First-principles data

## Y₅AgSeS₃ in No. 8
DFT-r2SCAN results
average volume per atom: 22.7 Å^3/atom

## Nb₄W₂Mo₃ in No. 164
DFT-PBEsol results
average volume per atom: 16.3 Å^3/atom

## MgCd₂Y₃Au₂Ag in No. 38
rMS-RPBEl results
average volume per atom: 22.9 Å^3/atom

## CaMg₂AsSb in No. 156
DFT-r2SCAN results
average volume per atom: 25.8 Å^3/atom

## TiMo3 in Cmmm
EAM (force field) results
average volume per atom: 16.0 Å^3/atom

## Hg₆SeSTe₄ in No. 8
DFT-r2SCAN results
average volume per atom: 32.9 Å^3/atom

## CdGeP₂ chalcopyrite
DFT-r2SCAN results
average volume per atom: 22.5 Å^3/atom
expt.: volume = 22.15 Å³/atom (diffraction)

## Mn₄VFeAl₂ in No. 123
DFT-r2SCAN results
remark: doubtful
average volume per atom: 13.2 Å^3/atom